DFT results

SrLaAgS$_{3}$ [No. 62] by DD-r2SCANH with spin-orbit coupling -> computed band gap 3.46 eV
Cs$_{4}$MgCl$_{6}$ [No. 167] by r2SCAN meta-GGA -> formation enthalpy -2.26 eV/atom
YNiC2 [Amm2], (102) surface, no spin by r2SCAN meta-GGA -> E$_{surf}$ 1.66 J m-2
Co2MnGe [Fm-3m] by r2SCAN meta-GGA -> magnetic moment 1.25 μ_B/atom; vs experiment: saturation moment per atom 1.232 μB
Au [Fm-3m] by r2SCAN meta-GGA -> volume per atom 17.5 Å³ per atom; vs experiment: volume 16.96 Å³/atom (diffraction)
ordered CuIn$_{0.5}$Al$_{0.5}$Te$_{2}$ [No. 82] by HSE06 hybrid DFT -> computed lowest direct bandgap 1.54 eV, computed SOC-corrected band gap 1.30 eV
Cu$_{7}$Au$_{5}$ [No. 12], (20$\bar{1}$) slab by r2SCAN meta-GGA -> work function Φ 4.76 eV
Bi$_{3}$ScS$_{6}$ [No. 148] by QSGW with the vertex -> fundamental gap from vertex-corrected quasiparticle self-consistent GW 2.42 eV, minimum direct band gap from QSGW with vertex corrections 2.45 eV
ordered Hf$_{0.25}$Zr$_{0.75}$N [No. 166], (01$\bar{1}$8) slab by RPBE -> DFT (RPBE) adsorption energy for O* -1.067 eV
Co14Al [P42/mnm], interstitial O by r2SCAN meta-GGA -> relaxation volume Ω$_{rel}$ of an interstitial oxygen atom 9.6 Å^3, net cell magnetic moment change ΔM for one added O atom 0.11 Bohr magnetons
Mg$_{2}$ZnS$_{3}$ [No. 9] by r2SCAN+U, scaled to measurement -> photoluminescence (PL) emission energy of divalent manganese from r2SCAN with a Hubbard U correction 2.30 eV
NaLuTi$_{2}$O$_{6}$ [No. 26], (100) slab by r2SCAN meta-GGA -> E$_{surf}$ 1.05 J m-2
spinel MgSc$_{2}$S$_{4}$, neutral S vacancy by r2SCAN+rVV10 -> change in net spin moment caused by a single vacancy 0.00 Bohr magnetons
ZrGe [Pnma] by r2SCAN+rVV10 -> equilibrium crystal shape (ECS) elongation 1.12, equilibrium morphology flatness 1.01, percentage of total facet area from the dominant form in the equilibrium morphology 41 %, mean surface energy of the equilibrium morphology 1.62 J m-2, formation energy ΔE$_{f}$ for a 5 nm crystallite -0.657 eV/atom, sphericity of the Wulff shape 0.91
Ni$_{3}$Pt$_{2}$ [No. 65] by r2SCAN meta-GGA -> magnetic moment 0.68 μ_B/atom
Mg$_{3}$In$_{5}$ [No. 139] by r2SCAN+rVV10 -> equilibrium crystal shape (ECS) elongation 1.04, equilibrium morphology flatness 1, mean surface energy of the equilibrium morphology 0.64 J m-2, formation energy ΔE$_{f}$ for a 5 nm crystallite 0.022 eV/atom, sphericity of the Wulff shape 0.94
Hg$_{8}$Zn$_{3}$VSe$_{12}$ [No. 1] by r2SCAN+rVV10 -> G 13 GPa, E-modulus 35 GPa
BaAu2Zn3 [C2/m] by r2SCAN meta-GGA -> volume per atom 21.8 Å³ per atom
Pd$_{5}$GaAl$_{2}$ [No. 139] by r2SCAN meta-GGA -> mass density 9.43 g/cm^3, E$_{hull}$ (compound itself excluded from the hull) 61 meV/atom, atomization energy per atom 4.54 eV/atom, density of states at the Fermi level 0.36 per eV per atom
beta-Ag$_{2}$MoO$_{4}$ by G0W0@r2SCAN -> computed G0W0 band gap 3.50 eV; vs experiment: optical gap 3.38 eV (the highest of five samples, the lowest being 3.30 eV, at an unstated temperature, by diffuse reflectance, on a powder)
ZrVO$_{4}$ [No. 13], (010) slab, on: anion, u: V 3 by r2SCAN+U with 3 eV on V -> H adsorption energy at an anion site -1.41 eV
Na3Y(CO3)3 [Ama2] by HSE06 hybrid DFT -> computed SOC-corrected band gap 6.97 eV
Cu$_{2}$ZnSiS$_{4}$ [No. 7] by r2SCAN meta-GGA -> G 39 GPa, E-modulus 101 GPa
Sr$_{3}$Al$_{2}$O$_{6}$ [No. 161] by r2SCAN meta-GGA -> bulk modulus K 100 GPa
MgHfO$_{3}$ [No. 161] by DD-r2SCANH with spin-orbit coupling -> bandgap difference (lowest direct − fundamental, DD-r2SCANH) 0.00 eV
AgInSnSe$_{4}$ [No. 82] by r2SCAN meta-GGA -> volume per atom 28.7 Å³ per atom
RbTb$_{2}$Ag$_{3}$Te$_{5}$ [No. 63] by HSE06 hybrid DFT (remark: 4f levels left out) -> computed lowest direct bandgap 1.70 eV, computed SOC-corrected band gap 1.36 eV
Zr$_{2}$Se$_{2}$S [No. 12] by r2SCAN meta-GGA -> bulk modulus K 77 GPa
RbInTe$_{2}$ [No. 140] by r2SCAN+rVV10 -> equilibrium crystal shape (ECS) elongation 1.64, equilibrium morphology flatness 1, percentage of total facet area from the dominant form in the equilibrium morphology 45 %, mean surface energy of the equilibrium morphology 0.34 J m-2, formation energy ΔE$_{f}$ for a 5 nm crystallite -0.797 eV/atom, sphericity of the Wulff shape 0.93
Ag$_{8}$BiRh$_{7}$S$_{16}$ [No. 8] by r2SCANh -> volume per atom 20.0 Å³ per atom
MnFeB$_{2}$ [No. 38] by r2SCAN meta-GGA -> magnetic moment 1.11 μ_B/atom; vs experiment: MnFeB2 (alloy, Pnma): saturation moment per atom 0.6816 μB (magnetometry)
rhombohedral LaGaO$_{3}$ [No. 167], (10$\bar{1}$4) slab by r2SCAN meta-GGA (remark: on (10−14), O next to Ga and La, H to O) -> r2SCAN dissociative adsorption energy of H$_{2}$O (adjacent fragments) -1.56 eV